DFT results

compound; space group; system; theory; result; measured
tetragonal NiInSb2; I-42d; (110) surface, ISPIN = 1; r2SCAN+rVV10; surface energy σ 0.4 J/m2; -
monoclinic Ba3Zr2S7; P21/m; -; r2SCAN+rVV10; magnetic moment per atom 0.0 μB per atom; -
hexagonal CaTe; P63/mmc; -; r2SCAN+rVV10; average volume per atom 32 Å³ per atom; CaTe (Fm-3m): volume = 31.93 Å³/atom (diffraction)
orthorhombic ZnAlAsTe; Pmn21; (100) surface; r2SCAN; surface energy σ 0.5 J/m2; -
CaY3CuAu3Si4; Cmcm; -; r2SCAN; formation energy -0.8 eV per atom; -
monoclinic Hf7Mo9Si8; Pm; -; r2SCAN; magnetic moment per atom 0.0 μB per atom; -
tetragonal Be2SnGeP4; I-4; -; r2SCAN+rVV10; magnetic moment per atom 0.0 μB per atom; -
tetragonal Ta4WMo2As2; I4/mmm; -; r2SCAN+rVV10; "average surface energy of the equilibrium crystal shape 1.10 J/m2; fractional area of the dominant set of symmetry-equivalent faces on the Wulff polyhedron 70 %; equilibrium crystal shape (ECS) flatness 4.46; crystal elongation from the Wulff construction 1; Wadell sphericity of the Wulff polyhedron 0.64; ΔE_f (5 nm particle) -0.088 eV per atom"; -
cubic Ta6Ni8Be15; Fm-3m; (111) surface; RPBE; adsorption energy of atomic nitrogen at the GGA-RPBE level -2.51 eV; -
triclinic SrLa3Hf2Ru2O12; P1; neutral V_O, under oxygen-rich conditions; r2SCAN; defect formation energy 5.1 eV; -
MgRu8Ga23; Cm; -; r2SCAN; average volume per atom 18 Å³ per atom; -
tetragonal BaZrN2; P4/nmm; -; HSEsol; calculated band-gap energy 2.0 eV; band gap = 1.97 eV (polycrystal, optical absorption edge)
trigonal SnB6; P-3m1; -; r2SCAN; "crystallographic density D_x 3.72 g/cm^3; E_compound − E_competing phases 76 meV/atom; energy of cohesion 5.70 eV per atom; total density of states (TDOS) at E_F 0.00 per eV per atom"; -
orthorhombic Cs3Li2GeAsP2; Cmcm; -; rev-vdW-DF2; magnetic moment per atom 0.0 μB per atom; -
monoclinic Zr4N5; P21/m; -; r2SCAN; B_0 228 GPa; -
tetragonal Cd7Zn2S8Cl2; P-4m2; -; r2SCAN+rVV10; "crystallographic density D_x 4.51 g/cm^3; E_compound − E_competing phases 32 meV/atom; energy of cohesion 3.00 eV per atom"; -
rhombohedral Lu(NH2)3; R-3c; (01-18) surface; HSE06, as a correction to r2SCAN; "HSE06 ionization potential of the most stable surface 6.14 eV; electron affinity (EA) from the HSE06 hybrid functional 1.32 eV"; -
rhombohedral TiNb(PO4)3; R3c; neutral V_O; HSE06; M_tot(with vacancy) − M_tot(pristine) 0.00 Bohr magnetons; -
monoclinic SrBeF4; P21/c; -; HSE06; calculated lowest direct bandgap 10.05 eV; -
orthorhombic NdMg2Ni; Cmcm; -; r2SCAN; B_0 57 GPa; -
orthorhombic Ba5Nb2O9(O2); Cmcm; -; r2SCAN; calculated band-gap energy 3.0 eV; -
monoclinic Cu2B2SeS3; C2; -; HSE06 with spin-orbit coupling; "HSE06 direct–fundamental gap difference including SOC 0.00 eV; SOC-induced band gap narrowing (HSE06) 0.01 eV"; -
orthorhombic Sc5Ir2Ga5; Immm; (130) surface; r2SCAN; r2SCAN E_ads(H2, molecular) -0.22 eV; -
orthorhombic Ta5GaSi3; Pnma; (011) surface; r2SCAN; work function 4.6 eV; -